According to DFT (PBEsol), GeSc2SeTeS2 (No. 44) has a crystal density of 4.538 g/cc, an average nearest-neighbor distance of 2.578 Å, a unit cell dimension a of 5.284 Å, a cell parameter along the b axis of 5.519 Å, a lattice constant c of 10.87 Å and a mean interatomic distance between tellurium and its 4 nearest neighbouring atoms of 2.832 Å.
When CoPdO2 (R-3m) is measured, a = 2.831, c = 17.746 Å (delafossite 3R, hexagonal setting, powder X-ray diffraction). At the DFT (PBE) level, delafossite CoPdO2 (No. 166) shows a unit cell dimension a of 2.862 Å, a lattice constant c of 17.90 Å, a crystal density of 7.746 g/cc, an average nearest-neighbor distance of 1.939 Å and a shortest nearest-neighbor distance of 1.911 Å.
According to PET-OMat-S (machine-learned potential), Al4Ni3Pt (No. 65) (remark: without LO-TO splitting) has a maximum zone-center phonon frequency (no LO-TO splitting) of 369 cm⁻¹.
According to DFT (r2SCAN), Ag substituting for Ni (site 4 of 6) in Ni8GeSi7 (Cm) (12.5% Ag) has an average DOS within approximately ±0.4 eV of the Fermi level of 0.311 states/eV per atom.